Simulation summary

## Ga3AlNAs3 (space group Pm), under biaxial strain of +1% in the (001) plane, other dimensions fixed
MACE-MPA-0+D3(BJ) (machine-learned potential) results
remark: without LO-TO splitting
maximum zone-center phonon frequency (no LO-TO splitting): 428 cm⁻¹

## TiNbSi4 (space group P-1)
DFT (PBEsol) results
density of states N(E) averaged over approximately E_F ± 0.4 eV: 0.422 states/eV per atom
Voigt–Reuss–Hill shear modulus: 100.0 GPa
isotropic Young's modulus in the Voigt–Reuss–Hill (VRH) scheme: 246.7 GPa
maximum phonon frequency at Γ (simulation cell): 453.6 cm⁻¹
excess enthalpy over a mechanical mixture of Cmcm NbSi2 and Cmcm TiSi2: 4.174 meV atom⁻¹
Voigt-Reuss-Hill Poisson ratio ν_VRH: 0.233

## Ag2ZnPbS4 (space group I-4)
r2SCAN+SOC results
remark: doubtful: it includes the strain energy of another functional's geometry
enthalpy of formation: -0.37 eV/atom

## RuCuO3 (space group Pmmm)
hybrid DFT (HSE06) results
density of states N(E) averaged over approximately E_F ± 0.2 eV: 0.167 states/eV per atom

## In4NPAs2 (space group R3m), uniaxially strained by +2% along [1-100], zero transverse strain
DFT (PBEsol) results
remark: without LO-TO splitting
maximum zone-center phonon frequency (no LO-TO splitting): 487 cm⁻¹

## In5PAsSb3 (space group R3m)
DFT (PBEsol) results
Θ_D (elastic): 210.8 K

## CaPtSn2Si (space group I4mm)
HISS results
remark: without LO-TO splitting
maximum zone-center phonon frequency (no LO-TO splitting): 396 cm⁻¹

## Li3NbO4 (space group I4/mmm)
DFT (PBEsol) results
enthalpy of formation: -2.44 eV/atom

## rhombohedral KNbO3, under biaxial strain of +2% in the (0001) plane, other dimensions fixed
DFT (r2SCAN) results
remark: without LO-TO splitting
maximum zone-center phonon frequency (no LO-TO splitting): 596 cm⁻¹
lab value: unstrained KNbO3 (R3m): highest zone-centre phonon 600 cm⁻¹ (A1(TO) frequency)

## CuPt-ordered Ga2AsSb
PET-OMat-S (machine-learned potential) results
κ_l,avg (300 K): 15.88 W/mK
κ_lat ⊥ c at 300 K: 16.53 W/mK
lattice contribution to the c-axis thermal conductivity at 300 K: 14.57 W/mK
average lattice thermal conductivity of the isotopically pure crystal at 300 K: 16.15 W/mK

## AgAuTe2 (space group C2/m)
r2SCAN+SOC results
enthalpy of formation: -0.09 eV/atom

## AgAlO2 (space group Pna21), strained +2.4% in shear between [001] and [010]
DFT (PBEsol) results
frequency of the lowest Γ-point optical mode (negative values denote imaginary frequencies): 46.16 cm⁻¹

## V2Ir3Ga (space group P4/mmm)
MACE-MPA-0 (machine-learned potential) results
remark: without LO-TO splitting
maximum zone-center phonon frequency (no LO-TO splitting): 269 cm⁻¹

## Mo2BSi (space group P63/mmc)
DFT (r2SCAN) results
cell volume per atom: 13.0 Å³ per atom

## CsLiGeF6 (space group P312), -3% biaxial strain parallel to (0001)
HISS results
cell volume per atom: 16.2 Å³ per atom

## Sc2MnRu2Sn (space group C2/m)
DFT (r2SCAN) results
mean nearest-neighbour (NN) distance of manganese for a coordination number of 8: 2.818 Å